DFT results

At the rev-vdW-DF2 level, Ge2Si (Fm-3m) shows a cell volume per atom of 20.8 A^3/atom.
According to DFT-LDA, Mg$_{2}$ScPd$_{2}$ (C2/m) has a cell volume per atom of 16.7 A^3/atom.
According to DFT (PBEsol), Au$_{2}$GaSb (R$\bar{3}$m) has a cell volume per atom of 20.3 A^3/atom.
According to HSE06 hybrid DFT, Hf$_{2}$NbSn (P4/mmm) has a cell volume per atom of 20.8 A^3/atom.
At the DFT (PBEsol) level, Rb2NaAlF6 (P-3m1) shows a cell volume per atom of 17.6 A^3/atom.
According to r2SCAN meta-GGA, Ta$_{5}$Ru (C2/m) (+1.5% [010] uniaxial strain) has a cell volume per atom of 17.2 A^3/atom.
At the N12 level, B$_{5}$N$_{4}$P (Imm2) shows a cell volume per atom of 6.7 A^3/atom.
According to SevenNet-l3i5 (machine-learned potential), PtIrGe$_{2}$ (Pmc2$_{1}$) has a cell volume per atom of 16.4 A^3/atom.
At the r2SCAN+SOC level, Ba$_{10}$CaLa (I4/mmm) shows a cell volume per atom of 59.8 A^3/atom.
At the AM05 level, Y$_{3}$NiAl$_{3}$Ge$_{2}$ (P$\bar{6}$2m) shows a cell volume per atom of 18.8 A^3/atom. Measurements on Y3NiAl3Ge2 (P-62m) find a volume of 19.31 Å³/atom (diffraction).
At the r2SCAN meta-GGA level, Y$_{2}$HfTi$_{3}$Ir$_{4}$ (C222) (+1.6% [100] uniaxial strain) shows a cell volume per atom of 19.9 A^3/atom.
According to PET-MAD-S 1.6+D3(BJ) (machine-learned potential), calcium astatide (P$\bar{3}$m1) has a cell volume per atom of 41.9 A^3/atom.
According to MACE-MPA-0 (machine-learned potential), cobalt mononitride (F$\bar{4}$3m) (at a pressure of 12 GPa) has a cell volume per atom of 8.8 A^3/atom.
According to r2SCAN meta-GGA, RhPS (P2$_{1}$3) has a cell volume per atom of 15.1 A^3/atom.
At the TM level, niobium (Fddd) shows a cell volume per atom of 18.2 A^3/atom. Experiment gives Nb (Im-3m) a volume of 17.98 Å³/atom (diffraction).
According to r2SCAN meta-GGA, PbMgSSe (R3m) has a cell volume per atom of 23.5 A^3/atom.